According to PET-MAD-S 1.6 (machine-learned potential), V<sub>8</sub>Ga<sub>4</sub>BC<sub>3</sub> (#160) (biaxially strained by +0.8% in the (0001) plane) has a strain energy of 1.303 meV atom⁻¹ and an average in-plane stress (tensile positive) of 2.113 GPa.

At the mBJ level, Ba2LaRuO6 (R-3) (+3% [0001] uniaxial strain, lateral dimensions fixed) shows a computed VBM–CBM gap of 1.64 eV.

According to LAK, Ti<sub>8</sub>CoIr (#11) (+2.25% shear, axes [001] and [100]) has a mean density of states in a window of roughly ±0.4 eV centred on E<sub>F</sub> of 1.120 states/eV per atom.

According to HSE, RhCo<sub>7</sub> (#187) (biaxially strained by -1.2% in the (11-20) plane) has a net magnetic moment μ of 1.82 μB per atom.

According to PET-OMAD-S+D3(BJ) (machine-learned potential), Cd3Be2Se4Te (R3m) has an average volume per atom of 23.6 Å^3/atom.

According to GGA-PBEsol, MoFe8 (I4/mmm) has a formation energy of 0.09 eV per atom.

At the r2SCAN+rVV10 level, Zr<sub>2</sub>PdMn<sub>3</sub>Al<sub>2</sub> (#156) shows a formation energy of -0.33 eV per atom.

At the GGA-PBEsol level, NpPt (Cmcm) (+1% biaxial strain in the (001) plane) shows a mean density of states in a window of roughly ±0.2 eV centred on E<sub>F</sub> of 3.853 states/eV per atom, a mean Fermi speed of 1.009 10⁵ m/s, a spin polarization near E<sub>F</sub> of 84.46 %, a largest atomic spin magnetic moment of 3.375 μB and an average in-plane stress (tensile positive) of 0.954 GPa.

According to GW (G₀W₀@HSE06), germane (#19) has a computed minimum direct energy gap of 9.445 eV.

According to DFT-LDA, cyclohexasulfur (sulfur) (at 0.5 GPa) (remark: without LO-TO splitting) has a top zone-centre optical mode of 423 cm-1. In the lab, S (R-3) at ambient pressure shows a highest zone-centre phonon of 471 cm⁻¹ (183 K, Raman).

At the HSE level, Ga2Al3P5 (Cm) (-1.5% uniaxial strain along [100]) shows an energy at which optical absorption first reaches 10 per micrometre of 3.874 eV, an optical reflectance for 589 nm light of 24.93 %, a 589 nm refractive index of 2.994, an extinction coefficient at 589 nm of 0.000, a 193 nm refractive index of 2.253 and an extinction coefficient at 193 nm of 3.087.

According to GGA-PBEsol, Cd<sub>2</sub>SeTe (#156) has a formation energy of -0.44 eV per atom.